First-principles data

Compound  Space group  Case  Method  Remark  Result  measured
TlYO2  P63/mmc, #194  -  DFT (PBE)  -  theoretical energy gap 1.53 eV  -
LiScZr2O6  Pmc21, #26  -  DFT (r2SCAN)  -  mean atomic volume 11.6 A^3/atom  -
Li2IBr  R-3m  -  diffusion Monte Carlo on cohesion (with LDA's fixed nodes, against r2SCAN)  -  DMC correction to E_coh 0.11 eV/atom  -
Y2PtSn  Pmn21, #31  -  DFT (r2SCAN)  -  D_calc 8.15 g cm⁻³; energy relative to competing phases 29 meV atom⁻¹; atomization energy per atom 5.39 eV/atom; Fermi-level density of states 0.19 per eV per atom  -
RbLuCdF6  P-3, #147  -  hybrid DFT (HSE06)  -  theoretical smallest direct gap 6.72 eV  -
Bi4Si3O12  P-43m  no spin  DFT (r2SCAN)  -  mean atomic volume 26.9 A^3/atom  Bi4Si3O12 (I-43d): volume 14.38 Å³/atom (diffraction)
Na2NiInF7  Imma, #74  -  DFT (r2SCAN)  -  D_calc 4.01 g cm⁻³; energy relative to competing phases 14 meV atom⁻¹; atomization energy per atom 4.14 eV/atom  -
EuAgBi  Pnma, #62  -  DFT (r2SCAN)  -  D_calc 9.29 g cm⁻³; energy relative to competing phases 9 meV atom⁻¹; atomization energy per atom 3.13 eV/atom; Fermi-level density of states 0.14 per eV per atom  -
Cu2Sb-type manganese aluminum germanide  P4/nmm, #129  -  DFT (PBE)  -  mean atomic volume 14.9 A^3/atom  volume 15.15 Å³/atom (diffraction)
YbPt2  P6/mmm, #191  -  DFT (r2SCAN)  -  mean atomic volume 20.7 A^3/atom  YbPt2 (Fd-3m): volume 17.90 Å³/atom (diffraction)
Na3Ni5O10Br2  P1, #1  -  r2SCAN+rVV10  -  E_f -1.21 eV/atom  -
Ba2MgCl6  I4/m, #87  -  r2SCAN+rVV10  -  magnetic moment 0.00 μ_B/atom  -
A15 W3Si  -  -  DFT (r2SCAN)  -  magnetic moment 0.00 μ_B/atom  -
Cu(IO3)2 (copper iodate)  P21, #4  -  r2SCAN+rVV10  the magnetic order is undecided  magnetic moment 0.11 μ_B/atom  -
LaNi2B3  C2/m, #12  -  DFT (PBE)  -  mean atomic volume 12.3 A^3/atom  -
SnNb3S6  R-3m, #166  -  DFT (r2SCAN)  -  D_calc 4.78 g cm⁻³; energy relative to competing phases 72 meV atom⁻¹; atomization energy per atom 5.14 eV/atom; Fermi-level density of states 0.54 per eV per atom  SnNb3S6 (hexagonal, Sn-intercalated NbS2): density 4.707 g/cm³ (calculated from X-ray cell)
MgTi2O4  I41/a, #88  -  r2SCAN+U+rVV10  -  magnetic moment 0.00 μ_B/atom  -
Li5NCl2  Immm, #71  -  DD-r2SCANH  -  theoretical energy gap 4.83 eV  -
KCu3S2  C2/m  -  DFT (PBE)  -  magnetic moment 0.00 μ_B/atom  -
EuYF5  P4/nbm, #125  -  DFT (r2SCAN)  -  E_f -4.31 eV/atom  -
LiAl(SO4)2 (lithium aluminum sulfate)  C2/m, #12  -  DFT (r2SCAN)  -  magnetic moment 0.00 μ_B/atom  -
Ba(OH)F·H2O  Pm  no spin  r2SCAN+rVV10  -  E_f -2.04 eV/atom  -
Ba2AcBiO6  Fm-3m, #225  -  DFT (r2SCAN)  -  magnetic moment 0.00 μ_B/atom  -
CsPt3Tl  Pmmn  -  DFT (r2SCAN)  -  mean atomic volume 26.8 A^3/atom  -
KSi2As2  C2/m  -  DFT (r2SCAN)  -  shear modulus μ 27 GPa; modulus of elasticity 66 GPa  -
LiAgCl2  P63mc, #186  -  DFT (r2SCAN)  -  D_calc 4.02 g cm⁻³; energy relative to competing phases 26 meV atom⁻¹; atomization energy per atom 3.09 eV/atom  -
SbCl5·H2O  P1, #1  -  r2SCAN+D4  -  E_f -0.85 eV/atom  -
CsBaLuI6  P-31c, #163  -  DFT (PBE)  -  D_calc 3.88 g cm⁻³; energy relative to competing phases 16 meV atom⁻¹; atomization energy per atom 3.19 eV/atom  -
La3Yb3Sb4  P4/nmm  -  DFT (r2SCAN)  -  mean atomic volume 32.4 A^3/atom  -
LiBeMoO3  P63mc, #186  -  r2SCAN+U  -  D_calc 5.13 g cm⁻³; energy relative to competing phases 145 meV atom⁻¹; Fermi-level density of states 0.06 per eV per atom  -
VWO4  Cmmm  -  r2SCAN+U  -  mean atomic volume 10.9 A^3/atom  -
Eu2GeSe4  P21, #4  -  DFT (r2SCAN)  -  mean atomic volume 28.0 A^3/atom  volume 28.02 Å³/atom (diffraction)